First-principles data

PET-OMat-S (machine-learned potential) run on triclinic Mg₄ZrSnSi₂N₈ (P1, no. 1) finished: volume per atom = 12.6 Å^3/atom
PBE run on trigonal Ir₂Si₃ (P3̄m1, no. 164) finished: volume per atom = 14.8 Å^3/atom
PET-MAD-S 1.6 (machine-learned potential) run on Ga4B2N3As3 (Cm) finished: volume per atom = 14.9 Å^3/atom
PBE+rVV10L run on rhombohedral GaAlN₂ (R3m, no. 160) finished: volume per atom = 11.1 Å^3/atom
LDA run on cubic AlB₃As₄ (P4̄3m, no. 215) finished: volume per atom = 15.6 Å^3/atom
vdW-DF-C09 run on trigonal Zn₂Ga₂S₅ (P3̄m1, no. 164) finished: volume per atom = 17.4 Å^3/atom
MACE-MPA-0+D3(BJ) (machine-learned potential) run on gamma-Ge3N4 (Fd-3m) finished: volume per atom = 10.1 Å^3/atom
PBEsol run on hexagonal TaNb₃N₄ (P6̄m2, no. 187), +0.75% uniaxial strain along [0001] finished: volume per atom = 10.7 Å^3/atom
r²SCAN run on Pt3NiAl4 (R3), +0.5% biaxial strain in the (0001) plane finished: volume per atom = 14.0 Å^3/atom
PET-OMAD-S (machine-learned potential) run on tetragonal Na₄MgCu (I422, no. 97) finished: volume per atom = 27.6 Å^3/atom
PBE run on A-type praseodymium sesquioxide (P3̄m1, no. 164) finished: volume per atom = 15.3 Å^3/atom; vs experiment: Pr2O3 (P321): volume 15.40 Å³/atom (diffraction)
PET-OMat-S (machine-learned potential) run on InGa4P3As2 (R3m) finished: volume per atom = 23.1 Å^3/atom
LDA run on tetragonal niobium monophosphide (I4₁md, no. 109) finished: volume per atom = 15.3 Å^3/atom
PET-OMat-S (machine-learned potential) run on tetragonal NaLiI₆O₁₆ (P4̄, no. 81), +0.8% biaxial strain in the (100) plane (remark: doubtful: the cells may differ in a second way, such as a distortion that only some of them made, so their differences needn't come from the stated change) finished: volume per atom = 16.6 Å^3/atom
PET-OMat-S (machine-learned potential) run on hexagonal NiCuAl₆ (P6̄m2, no. 187) finished: volume per atom = 15.2 Å^3/atom
SevenNet-0 (machine-learned potential) run on tetragonal Ba₂TiPbO₆ (P4/mmm, no. 123), at 7.5 GPa finished: volume per atom = 14.0 Å^3/atom